Cs<sub>3</sub>F<sub>7</sub>Sr<sub>2</sub> (I4/mmm, #139)
functional: r²SCAN
B<sub>0</sub>: 37 GPa

NaNiZr (Cmcm, #63)
functional: r²SCAN
B<sub>0</sub>: 29 GPa

A15 PtV<sub>3</sub> (Pm-3n, #223)
functional: r²SCAN
B<sub>0</sub>: 212 GPa

Sc2PTe (R-3m)
functional: r2SCAN+rVV10
B<sub>0</sub>: 86 GPa

Ag<sub>7</sub>Na<sub>6</sub> (R-3m, #166)
functional: r²SCAN
B<sub>0</sub>: 36 GPa

Cr3C2 (Cmcm)
functional: r2SCAN+rVV10
B<sub>0</sub>: 243 GPa
measured: Cr3C2 (Pnma): bulk modulus = 292 GPa (powder, synchrotron XRD in a diamond anvil cell to 44.5 GPa)

BaCu<sub>6</sub>P<sub>2</sub> (P4/mmm, #123)
functional: r²SCAN
B<sub>0</sub>: 84 GPa

DyBiTe3 (R3m)
functional: r2SCAN+rVV10
B<sub>0</sub>: 30 GPa

Sc4GeTe3 (Cmmm)
functional: r2SCAN+rVV10
B<sub>0</sub>: 71 GPa

CCo<sub>6</sub>O<sub>42</sub>Si<sub>11</sub>Sr<sub>12</sub> (P1, #1)
functional: r2SCAN+U
B<sub>0</sub>: 91 GPa

Ca5In2As6 (Pbam)
functional: r²SCAN
B<sub>0</sub>: 51 GPa

C15b Laves phase Cu<sub>4</sub>MgSn
functional: r²SCAN
B<sub>0</sub>: 116 GPa

Cd<sub>3</sub>CoSb<sub>16</sub>Sn<sub>8</sub>Zn<sub>4</sub> (I-4, #82)
functional: r2SCAN+rVV10
B<sub>0</sub>: 48 GPa

ZrSn2O6 (Pbcn)
functional: r²SCAN
B<sub>0</sub>: 189 GPa

NaNi<sub>3</sub>O<sub>6</sub> (C2/m, #12)
functional: r²SCAN
B<sub>0</sub>: 76 GPa

PRuTa (Pnma, #62)
functional: r2SCAN+rVV10
B<sub>0</sub>: 291 GPa

Na<sub>2</sub>NiO<sub>4</sub>Pb (P2/m, #10)
functional: r²SCAN
B<sub>0</sub>: 104 GPa

SrMg4Pd (Pmma)
functional: r²SCAN
B<sub>0</sub>: 38 GPa

Zr2GeTe (P63/mmc)
functional: r2SCAN+rVV10
B<sub>0</sub>: 89 GPa

IrSi<sub>16</sub>Ti<sub>15</sub> (Cm, #8)
functional: r²SCAN
B<sub>0</sub>: 158 GPa

AlCo<sub>2</sub>Fe<sub>2</sub> (R-3m, #166)
functional: r²SCAN
B<sub>0</sub>: 175 GPa

K<sub>2</sub>Pt<sub>3</sub>Se<sub>6</sub>Sn (R-3m, #166)
functional: r2SCAN+rVV10
B<sub>0</sub>: 32 GPa

Ba<sub>2</sub>Pd<sub>3</sub> (Cmce, #64)
functional: r²SCAN
B<sub>0</sub>: 57 GPa

Ca<sub>3</sub>O<sub>12</sub>Sn<sub>4</sub>Sr (Pm, #6)
functional: r²SCAN
B<sub>0</sub>: 165 GPa